Calculated properties

AlFe2Mn [R-3m], (11-20)-plane biaxial strain: -2% | DFT (LDA) | magnetization M 0.00 Bohr magnetons per atom [measured: unstrained AlFe2Mn (Fm-3m): saturation moment per atom 0.3425 μB (2 K, spontaneous magnetization)]
Ge2NiO8Zn3 [Pmc2_1] | PBE+U | magnetization M 0.14 Bohr magnetons per atom
CoPdPtZn [Pmm2] | DFT-PBE | magnetization M 0.59 Bohr magnetons per atom
VCl3 (vanadium(III) chloride), two-dimensional (2D) nanosheet | DFT (LDA) (remark: not the ground state) | magnetization M 0.00 Bohr magnetons per atom
Ti3VO8 [Cmmm], started as Cmmm (form 1) | DFT (LDA) | magnetization M 0.08 Bohr magnetons per atom
F6Mn3NaO2 [P2_1/c] | DFT-r2SCAN | magnetization M 1.00 Bohr magnetons per atom
NaMnO2 (sodium manganese dioxide) [P-1], (001)-plane biaxial strain: -1.2% | DFT (LDA) | magnetization M 0.00 Bohr magnetons per atom
KCrBr3 [Pm-3m] | DFT-r2SCAN | magnetization M 0.80 Bohr magnetons per atom
RuN (ruthenium nitride) [P-62m], constrained to the TaN lattice | DFT-PBE | magnetization M 0.21 Bohr magnetons per atom
MnSb (manganese antimonide) [P6_3/mmc], Pnma starting geometry | DFT-r2SCAN | magnetization M 1.66 Bohr magnetons per atom [measured: saturation moment per atom 1.75 μB (0 K)]
Rh2Cu [I4/mcm], +1% biaxial strain in the (100) plane | DFT-PBE | magnetization M 0.60 Bohr magnetons per atom
InFeO3 [R32] | DFT-PBE | magnetization M 0.00 Bohr magnetons per atom
Ga2Ni2Sn [P-4c2] | DFT-PBE | magnetization M 0.00 Bohr magnetons per atom
Pd4Ni3 [R-3m], spins ferromagnetic | DFT-r2SCAN | magnetization M 0.57 Bohr magnetons per atom
HfO8TaTi2 [Pmmm], (001)-plane biaxial strain: -0.5% | DFT-r2SCAN | magnetization M 0.07 Bohr magnetons per atom
Ba2Lu2Mn4O11 [Cmmm] | PBE+U | magnetization M 0.84 Bohr magnetons per atom
IrLi4O6Ru [C2], (010)-plane biaxial strain: +1.6% | DFT-PBE | magnetization M 0.25 Bohr magnetons per atom
CsNiO8W2 [P-3m1] | PBE+U | magnetization M 0.08 Bohr magnetons per atom
Fe2CoNi [Pmmm] | DFT-PBEsol | magnetization M 1.78 Bohr magnetons per atom
MgMn2Se4 [Fd-3m] | HSE03 (remark: doubtful: the run may have ended in a false, metastable or unconverged electronic or spin state) | magnetization M 0.57 Bohr magnetons per atom
Fe2Mn [Cmmm], (001)-plane biaxial strain: +1.5% | MS2 | magnetization M 1.72 Bohr magnetons per atom
B2CoFe [P2_1/m], +4.5% [001] uniaxial strain | DFT-PBE | magnetization M 0.29 Bohr magnetons per atom
Co2MnPb2Ru [P-3m1], ε = +1.5% along [1-100], all other strain components zero | DFT-PBE | magnetization M 0.94 Bohr magnetons per atom
MnO2 (manganese dioxide) [Fd-3m], (001)-plane biaxial strain: -1.5% | DFT-PBEsol | magnetization M 1.00 Bohr magnetons per atom
ThNi5 [P6/mmm], +1.5% biaxial strain in the (0001) plane | DFT-r2SCAN | magnetization M 0.23 Bohr magnetons per atom
Fe2GeO6Sr [P4/mmm], pressurized to 2 GPa | DFT-r2SCAN | magnetization M 0.75 Bohr magnetons per atom
VMoSe2Te2 [P3m1], on the lattice of WMoSe2Te2 | rev-vdW-DF2 | magnetization M 0.14 Bohr magnetons per atom
Fe4MgNiO8 [R3m], (0001)-plane biaxial strain: -1.6% | LAK (remark: not the ground state) | magnetization M 1.57 Bohr magnetons per atom [measured: Fe4MgNiO8 (alloy, Fd-3m): saturation moment per atom 0.2132 μB (nanostructure, 5 K, SQUID saturation magnetization)]
AlNi2Si [P4/mmm], constrained to the Ni2GaAl lattice | DFT-PBE | magnetization M 0.00 Bohr magnetons per atom
IrNiO6Sr2 [I4/m] | r2SCAN+rVV10 | magnetization M 0.50 Bohr magnetons per atom
CoMgMn3O8 [R-3m] | DFT-r2SCAN | magnetization M 0.92 Bohr magnetons per atom
AuMn2NiSb2 [R3m] | LAK | magnetization M 1.51 Bohr magnetons per atom